First-principles data

crystal & symmetry & case & functional & remark & result & experimental value \\
\hline
InB4PSb4 & I-4, no. 82 & - & PBEsol & doubtful & εs 16 & - \\
LaNiO4 & P-1, no. 2 & +1% uniaxial strain along [001] & HSE06 & - & mean atomic volume 13 Å³ per atom & - \\
HgCd2SSe2 & P3m1, no. 156 & - & PBEsol & - & GH 15.40 GPa; Young's modulus E in the Hill approximation 42.22 GPa; elastic tensor component C11 80.01 GPa; elastic tensor component C12 44.01 GPa; elastic tensor component C13 38.96 GPa; elastic tensor component C33 85.24 GPa & - \\
ordered TiS1.5Te0.5 & P3m1, no. 156 & - & rVV10 & - & elastic tensor component C33 47.25 GPa; elastic tensor component C44 11.14 GPa; ν (Hill average) 0.256 & - \\
LiHfCu4 & F-43m, no. 216 & - & LDA & doubtful: it includes the strain energy of another functional's geometry & ΔHf -0.1 eV atom⁻¹ & - \\
W2C3 & P6_3/mmc, no. 194 & on the lattice of W2N3 & r2SCAN+D3(BJ) & - & computed band gap 0.0 eV & - \\
disilicon carbide & I-4m2, no. 119 & - & HSE03+SOC & - & computed band gap 0.0 eV & - \\
NaAgIn2S4 & I-4 & - & LDA & - & mean atomic volume 24 Å³ per atom & - \\
ordered Cd0.5Mg0.5S & Pmn2_1, no. 31 & -1.2% uniaxial strain along [001] & optB88-vdW & - & energy relative to the unstrained structure 0.305 meV atom⁻¹; uniaxial stress σ (positive in tension) -0.310 GPa & - \\
Nb3Zn & Pm-3n, no. 223 & - & HSEsol & - & electronic density of states near the Fermi level (within about 0.2 eV) 0.757 states/eV per atom & - \\
Zr3C2 & P-3m1, no. 164 & - & HSE06 & - & ΔHf -0.9 eV atom⁻¹ & - \\
Zr2Ni2GaSb & I-42d & - & HSE06 & - & mean atomic volume 18 Å³ per atom & - \\
Ca2N2Cl & C2/c, no. 15 & - & r²SCAN & - & ΔHf -1.4 eV atom⁻¹ & - \\
SbRh3 & Pm-3m, no. 221 & +2.4% biaxial strain in the (001) plane & r²SCAN & - & D_calc 11.53 g/cm³; mean nearest-neighbour distance 2.779 angstrom; shortest Sb–X distance (X in the first shell) 2.779 angstrom; longest Sb bond length in the first coordination shell 2.843 angstrom; out-of-plane strain normal to (001) -2.246 % & - \\
InGa4PBi4 & R3m, no. 160 & on the lattice of InGa4PSb4 & WC & - & electronic density of states near the Fermi level (within about 0.2 eV) 0.121 states/eV per atom & - \\
Ge2N2O & Cmc2_1, no. 36 & - & r²SCAN & - & mean atomic volume 14 Å³ per atom & volume = 13.68 Å³/atom (diffraction) \\